DFT results

Calculations on monoclinic AgSr2Br5 in C2/c, #15 with M06-SX yield a calculated lowest direct bandgap of 3.918 eV.

With HSE06 hybrid DFT, we obtain for 2H-MoTe2 (+2.25% axial strain in the [1-100] direction) a calculated lowest direct bandgap of 1.316 eV. When unstrained MoTe2 (P63/mmc) is measured, the smallest direct gap is 1.06 eV (spectroscopic ellipsometry).

Calculations on monoclinic Tl3In2Cl2Br3 in Cm, #8 (+2.4% biaxial strain in (001), no Poisson relaxation) with MVS yield a calculated lowest direct bandgap of 2.167 eV.

Calculations on tetragonal In2Al3PAs4 in I-4m2, #119 with HSE06 hybrid DFT yield a calculated lowest direct bandgap of 1.807 eV.

With HISS, we obtain for trigonal YSc3In2N6 in P3m1, #156 ((10-10) biaxial strain, ε = +1.5%) a calculated lowest direct bandgap of 2.499 eV, an energy relative to the unstrained structure of 7.481 meV per atom and an avg. in-plane stress (+ = tension) of 6.439 GPa.

Calculations on rhombohedral Pb4CdSe2Te3 in R3m, #160 with r2SCAN+rVV10 yield a calculated lowest direct bandgap of 0.944 eV.

With SCAN+rVV10, we obtain for RbPS3 in Immm a calculated lowest direct bandgap of 2.184 eV.

Calculations on monoclinic BePb2Sn3Te6 in C2/m, #12 with HSE06 hybrid DFT yield a calculated lowest direct bandgap of 0.505 eV.

Calculations on tetragonal SiS2 in I-42d, #122 with CAM-B3LYP yield a calculated lowest direct bandgap of 7.062 eV.

Calculations on monoclinic ScIn2YN4 in C2/m, #12 with HSE06 hybrid DFT yield a calculated lowest direct bandgap of 3.148 eV.

With rev-vdW-DF2, we obtain for monoclinic AlNH2 in Cm, #8 a calculated lowest direct bandgap of 4.368 eV.

With r2SCAN+D4, we obtain for ZnGa2SiAs4 in I-42m (-1% biaxial strain in the (100) plane) a calculated lowest direct bandgap of 1.256 eV.

Calculations on rhombohedral Al7NP3As3 in R3m, #160 with r2SCAN meta-GGA yield a calculated lowest direct bandgap of 0.675 eV.

With GW (G₀W₀@HSE06), we obtain for trigonal Zn4SeTe3 in P3m1, #156 a calculated lowest direct bandgap of 1.985 eV.

With HSE06 hybrid DFT, we obtain for tetragonal Al2SiSe in I-42d, #122 (with the lattice vectors of Al2SiTe) a calculated lowest direct bandgap of 1.988 eV.

Calculations on trigonal Cd2HgZn3S6 in P3m1, #156 ((10-10) biaxial strain, ε = +2%) with r2SCAN meta-GGA yield a calculated lowest direct bandgap of 1.102 eV.

With GW (G₀W₀@PBEsol), we obtain for rhombohedral ScCd3AlO6 in R3m, #160 a calculated lowest direct bandgap of 1.857 eV.

With DD-RSH-CAM, we obtain for tetragonal Ba2ZrTiN4 in P4mm, #99 ((001) biaxial strain, ε = +2.4%) a calculated lowest direct bandgap of 2.362 eV.

Calculations on tetragonal Mg2SnGeP4 in I-4, #82 with SOGGA11 yield a calculated lowest direct bandgap of 1.044 eV.

Calculations on tetragonal Ru2Ge3 with N12-SX yield a calculated lowest direct bandgap of 1.018 eV. Experiment gives it a band gap of 0.34 eV (high-temperature, thermal gap).

With evGW0@r2SCAN, we obtain for orthorhombic HgBe3S2Se2 in Pmm2, #25 (+1.6% biaxial strain in (001), no Poisson relaxation) a calculated lowest direct bandgap of 2.779 eV.

With HSE06@PBE, we obtain for rock salt ZnO a calculated lowest direct bandgap of 3.802 eV. Experimentally, ZnO (P63mc) has a band gap of 3.4 eV (0 K).

With r2SCAN0, we obtain for rhombohedral ZnCd3Te4 in R3m, #160 a calculated lowest direct bandgap of 2.507 eV.

Calculations on RbAgMgCl4 in I4mm (on the lattice of RbKMgCl4) with DD-r2SCANH yield a calculated lowest direct bandgap of 6.421 eV.

Calculations on MgSe2 in Pnnm (on the lattice of MgTe2) with SCAN0 yield a calculated lowest direct bandgap of 2.652 eV.

With HSE06 hybrid DFT, we obtain for rhombohedral ScAlN2 in R3m, #160 ((11-20) biaxial strain, ε = -2%) a calculated lowest direct bandgap of 4.333 eV.

Calculations on Cd3ZnS4 in P-43m (at 1.5 GPa) with HSE06 hybrid DFT yield a calculated lowest direct bandgap of 2.229 eV.

With mBJ, we obtain for Cu2GeSSe2 in Cmc21 (+1.2% biaxial strain in the (010) plane) a calculated lowest direct bandgap of 0.429 eV.

Calculations on SrCaSc2N2O2 in Pm with HSE06 hybrid DFT yield a calculated lowest direct bandgap of 3.293 eV.

Calculations on cubic perovskite CsMgCl3 in Pm-3m, #221 with DFT (PBEsol) yield a calculated lowest direct bandgap of 4.363 eV. Experiment gives CsMgCl3 (P63/mmc) a band gap of 8.5 eV.

With HSEsol, we obtain for trigonal MgCdZnO3 in P-3m1, #164 (-3% [0001] uniaxial strain, lateral dimensions fixed) a calculated lowest direct bandgap of 2.798 eV.

With DD-r2SCANH, we obtain for orthorhombic BaCa3O4 in Cmmm, #65 a calculated lowest direct bandgap of 5.402 eV.